{"formula": "ScPd2Ga4", "sg": "R-3m", "case": "+1% uniaxial strain along [11-20]", "xc": "DFT-PBEsol", "volume [Å^3/atom]": 16.4}
{"formula": "ScNi3Ga2 intermetallic", "sg": "P63/mmc", "case": "uniaxially strained by -3% along [0001]", "xc": "DFT-HSE06", "volume [Å^3/atom]": 13.3}
{"formula": "magnesium tin bromide MgSnBr6", "sg": "R-3", "xc": "SevenNet-0 (machine-learned potential)", "volume [Å^3/atom]": 30.8}
{"formula": "manganese germanide Mn2Ge", "sg": "P63/mmc", "case": "uniaxially strained by -3% along [0001]", "xc": "DFT (LDA)", "remark": "doubtful", "volume [Å^3/atom]": 11.4}
{"formula": "Ag3TeSe4", "sg": "Cmmm", "case": "uniaxially strained by -0.5% along [001]", "xc": "DFT-r2SCAN", "volume [Å^3/atom]": 22.0}
{"formula": "silica (SiO2)", "sg": "P212121", "case": "biaxial ε_∥ = -1%, (010) plane", "xc": "PET-OMAD-S (machine-learned potential)", "volume [Å^3/atom]": 14.6, "expt.": "unstrained SiO2 (P3221): volume 13.03 Å³/atom (diffraction)"}
{"formula": "NbSi2O6", "sg": "P-31m", "case": "+1.5% uniaxial strain along [0001]", "xc": "DFT-PBEsol", "volume [Å^3/atom]": 9.2}
{"formula": "SbSO", "sg": "I4/mmm", "case": "at 2 GPa", "xc": "DFT-PBEsol", "volume [Å^3/atom]": 16.6}
{"formula": "GaS", "sg": "R-3m", "xc": "PET-OMAD-S+D3(BJ) (machine-learned potential)", "volume [Å^3/atom]": 20.2, "expt.": "GaS (P63/mmc): volume 21.57 Å³/atom (diffraction)"}
{"formula": "Sb2Se2Te", "sg": "R-3m", "case": "+1% uniaxial strain along [11-20]", "xc": "MACE-MPA-0+D3(BJ) (machine-learned potential)", "volume [Å^3/atom]": 27.9, "expt.": "unstrained Sb2Se2Te (R3m): volume 28.79 Å³/atom (diffraction)"}
{"formula": "O1-NiO2", "sg": "P-3m1", "case": "+0.8% uniaxial strain along [1-100]", "xc": "rVV10", "remark": "doubtful: it relaxed to a cell whose proportions differ from the given one's by over 8%", "volume [Å^3/atom]": 10.0}
{"formula": "BaSr3Au4Sn4 intermetallic", "sg": "C2/m", "xc": "vdW-DF2", "volume [Å^3/atom]": 32.2}
{"formula": "Pb4CdSe2Te3", "sg": "R3m", "xc": "DFT-PBEsol", "volume [Å^3/atom]": 38.8}
{"formula": "Ir5Ag", "sg": "P4/mmm", "xc": "LAK", "volume [Å^3/atom]": 15.4}
{"formula": "Mg3Lu4Al intermetallic", "sg": "P4/mmm", "xc": "DFT-r2SCAN", "volume [Å^3/atom]": 24.5}
{"formula": "magnesium cadmium mercury sulfide MgCdHgS3", "sg": "C222", "xc": "DFT-HSE06", "volume [Å^3/atom]": 24.7}
{"formula": "C16H11BrO", "sg": "P21/c", "case": "at 0.5 GPa", "xc": "rVV10", "volume [Å^3/atom]": 9.9, "expt.": "C16H11BrO (P21/c) at ambient pressure: volume 10.64 Å³/atom (153 K, diffraction)"}
{"formula": "Ba5AuZn4", "sg": "P4/mmm", "case": "-0.75% uniaxial strain along [100]", "xc": "DFT-HSE06", "volume [Å^3/atom]": 34.4}
{"formula": "CdGe3C2", "sg": "P3m1", "xc": "DFT-r2SCAN", "volume [Å^3/atom]": 16.9}
{"formula": "cesium sodium cadmium antimonide CsNaCd2Sb2", "sg": "P-3m1", "case": "uniaxially strained by +3% along [1-100]", "xc": "PET-MAD-S 1.6 (machine-learned potential)", "volume [Å^3/atom]": 33.0}
{"formula": "Pr2Zr2O5S2", "sg": "I4/mmm", "case": "-1.5% biaxial strain in the (001) plane", "xc": "DFT-PBEsol", "volume [Å^3/atom]": 16.8}
{"formula": "KTlCdSnSe4", "sg": "I222", "xc": "PBEsol+D3", "volume [Å^3/atom]": 26.7}
{"formula": "BaAu3Cu2 intermetallic", "sg": "P6/mmm", "xc": "DFT-PBEsol", "volume [Å^3/atom]": 19.2}
{"formula": "C8H9NOS", "sg": "P-1", "case": "at 3 GPa", "xc": "HSE06+D3", "volume [Å^3/atom]": 8.5, "expt.": "C8H9NOS (P-1) at ambient pressure: volume 10.35 Å³/atom (223 K, diffraction)"}
{"formula": "PdPt2Al", "sg": "P4/mmm", "xc": "DFT-r2SCAN", "volume [Å^3/atom]": 14.7}
{"formula": "YHfNO2", "sg": "I212121", "xc": "r2SCAN+rVV10", "volume [Å^3/atom]": 12.9}
{"formula": "Mg6Pd2AlGa", "sg": "Pmm2", "case": "-0.5% uniaxial strain along [010]", "xc": "DFT-HSE06", "volume [Å^3/atom]": 19.2}
{"formula": "potassium lithium cadmium oxide KLiCdO2", "sg": "C2/m", "xc": "DFT-HSE06", "volume [Å^3/atom]": 15.4}
{"formula": "Ni3AuCu2Sn2 intermetallic", "sg": "Amm2", "case": "uniaxially strained by +3% along [001]", "xc": "DFT-PBEsol", "volume [Å^3/atom]": 14.1}
{"formula": "gold hafnium selenide Au2HfSe3", "sg": "C2/m", "xc": "PET-OMat-S (machine-learned potential)", "volume [Å^3/atom]": 24.7}
{"formula": "tetragonal zinc phosphide", "xc": "DFT-PBEsol", "volume [Å^3/atom]": 17.8, "expt.": "volume 18.59 Å³/atom (diffraction)"}
{"formula": "C18H10F2N2O4", "sg": "P-1", "xc": "r2SCAN+rVV10", "volume [Å^3/atom]": 9.8, "expt.": "volume 10.92 Å³/atom (293 K, diffraction)"}